Computed values

Formula	Symmetry	System	Method	Remark	Result	expt.
CsAuLiCl$_{3}$	Ama2, #40	-	DFT-PBE	-	formation energy per atom -1.3 eV per atom	-
ordered Na$_{0.5}$Li$_{0.5}$Te	P3m1, #156	-	PBE+D3(BJ)-ATM	-	atomic volume 27 Å^3/atom	-
LaB2	I4/mmm	on the lattice of LaC2	DFT-PBEsol	-	electronic density of states near the Fermi level (within about 0.2 eV) 0.436 states/eV per atom; average electron speed at the Fermi level 6.840 10⁵ m/s	-
Au$_{2}$AgInSn	P$\bar{6}$m2, #187	-	DFT-PBEsol	-	atomic volume 22 Å^3/atom	-
PdIrSi$_{2}$	P2$_{1}$/m, #11	-	DFT-PBE	-	atomic volume 15 Å^3/atom	-
ordered Sn$_{0.1}$Ge$_{0.9}$	Imm2, #44	-2% biaxial strain in the (100) plane	GFN1-xTB (tight binding)	-	calculated energy band gap 0.0 eV	Sn0.1Ge0.9 (alloy, Fd-3m): smallest direct gap 0.53 eV (film, 59 nm, 82 K, photovoltage spectroscopy)
Ga$_{2}$AlPAs$_{2}$	P3m1, #156	-1.5% biaxial strain in the (11-20) plane	DFT-r2SCAN	-	a-axis lattice constant 3.925 angstrom; cell parameter along the c axis 9.555 angstrom; crystal density 4.471 g/cm3; mean distance to the closest neighbouring atom 2.385 angstrom; shortest Ga–neighbor distance in the first coordination shell 2.349 angstrom; maximum distance from Ga to its first-shell neighbors 2.428 angstrom	-
ordered Si$_{0.125}$Ge$_{0.875}$	Amm2, #38	-	rev-vdW-DF2	doubtful: it includes the strain energy of another functional's geometry	formation energy per atom 0.1 eV per atom	-